Computed values

crystal  space group  case  method  result  experiment
trigonal Al2CuPt  P3m1, #156  -  DFT (PBEsol)  density 9.038 g/cm³; mean distance to the nearest neighbour 2.532 Å; lattice constant a 2.838 Å; lattice constant c 8.235 Å; mean distance from the Pt site to its 12 nearest neighbours 2.726 Å  -
fcc Ir  Fm-3m  -  DFT (PBEsol)  density 22.71 g/cm³; mean distance to the nearest neighbour 2.709 Å; lattice constant a 3.831 Å; mean distance from the Ir site to its 12 nearest neighbours 2.709 Å  density 22.4 g/cm³ (from specific gravity), a = 3.82 Å (fcc)
CsCl-type InPd  -  -  DFT (PBEsol)  density 10.77 g/cm³; mean distance to the nearest neighbour 2.809 Å; lattice constant a 3.243 Å; mean distance from the Pd site to its 8 nearest neighbours 2.809 Å  a = 3.22 Å (CsCl type)
hexagonal MgSrGe  P-6m2, #187  -  DFT (PBEsol)  density 3.721 g/cm³; mean distance to the nearest neighbour 2.918 Å; lattice constant a 4.563 Å; lattice constant c 4.569 Å; mean distance from the Mg site to its 3 nearest neighbours 2.634 Å  -
LuTl3  Pm-3m  -  DFT (PBEsol)  density 13.07 g/cm³; mean distance to the nearest neighbour 3.284 Å; lattice constant a 4.644 Å; mean distance from the Tl site to its 12 nearest neighbours 3.284 Å  a = 4.638 Å (diffraction)
antifluorite Na2Te  -  uniaxial [110] strain of -0.8%  DFT (PBEsol)  density 3.049 g/cm³; mean distance to the nearest neighbour 3.125 Å; shortest distance from Te to its first shell of neighbours 3.125 Å; longest distance from Te to its first shell of neighbours 3.138 Å; mean transverse strain 0.207 %  unstrained Na2Te (Fm-3m): density 2.9 g/cm³
BN  F-43m  -1.5% biaxial strain in the (001) plane  DFT (PBEsol)  density 3.595 g/cm³; mean distance to the nearest neighbour 1.550 Å; shortest distance from B to its first shell of neighbours 1.550 Å; longest distance from B to its first shell of neighbours 1.550 Å; strain normal to the (001) plane 0.685 %  unstrained BN (cubic, F-43m): density 3.5 g/cm³ (approximate)
tetragonal ordered Ga0.5In0.5N  P-4m2, #115  -  DFT (PBEsol)  density 6.627 g/cm³; mean distance to the nearest neighbour 2.014 Å; lattice constant a 3.337 Å; lattice constant c 4.784 Å; mean distance from the In site to its 4 nearest neighbours 2.140 Å  -
orthorhombic GaAl2N3  Immm, #71  -  DFT (PBEsol)  density 5.295 g/cm³; mean distance to the nearest neighbour 2.030 Å; lattice constant a 2.904 Å; lattice constant b 4.106 Å; lattice constant c 8.716 Å; mean distance from the Al site to its 6 nearest neighbours 2.042 Å  -
monoclinic ordered TlBiTe1.5Se0.5  Cm, #8  -  DFT (PBEsol)  density 8.246 g/cm³; mean distance to the nearest neighbour 3.089 Å; lattice constant a 15.47 Å; lattice constant b 4.435 Å; lattice constant c 7.667 Å; β of the conventional cell 99.39 °  -
L10 PtPd  P4/mmm, #123  -  r2SCAN meta-GGA  density 16.58 g/cm³; mean distance to the nearest neighbour 2.771 Å; mean distance from Pd to its 12 nearest neighbours 2.774 Å; mean distance from Pt to its 12 nearest neighbours 2.774 Å  -
Ca3PbTe4  Pm-3m  -  DFT (PBEsol)  density 5.426 g/cm³; mean distance to the nearest neighbour 3.176 Å; lattice constant a 6.353 Å; mean distance from Ca to its 6 nearest neighbours 3.176 Å; mean distance from Pb to its 6 nearest neighbours 3.176 Å  -
tetragonal NbZrC2  P4/nmm, #129  (2,2) superlattice  DFT (PBEsol)  density 7.309 g/cm³; mean distance to the nearest neighbour 2.231 Å; lattice constant a 3.225 Å; lattice constant c 9.092 Å; mean distance from Zr to its 6 nearest neighbours 2.297 Å; mean distance from Nb to its 6 nearest neighbours 2.259 Å  -
rhombohedral NaNCS  R3m, #160  -  r2SCAN meta-GGA  density 1.738 g/cm³; mean distance to the nearest neighbour 1.633 Å; lattice constant a 4.022 Å; lattice constant c 16.59 Å; mean distance from the S site to its first shell of neighbours 1.610 Å  NaNCS (Pnma): density 1.73 g/cm³
C  Fd-3m  +1% biaxial strain in the (001) plane  DFT (PBEsol)  density 3.486 g/cm³; mean distance to the nearest neighbour 1.549 Å; shortest distance from C to its first shell of neighbours 1.549 Å; longest distance from C to its first shell of neighbours 1.549 Å; strain normal to the (001) plane -0.263 %  unstrained C (diamond (bort), Fd-3m): density 3.5 g/cm³
rhombohedral RhKO2  R-3m, #166  -  DFT (PBEsol)  density 5.852 g/cm³; mean distance to the nearest neighbour 2.206 Å; lattice constant a 3.193 Å; lattice constant c 16.77 Å; mean distance from the K site to its 6 nearest neighbours 2.617 Å  -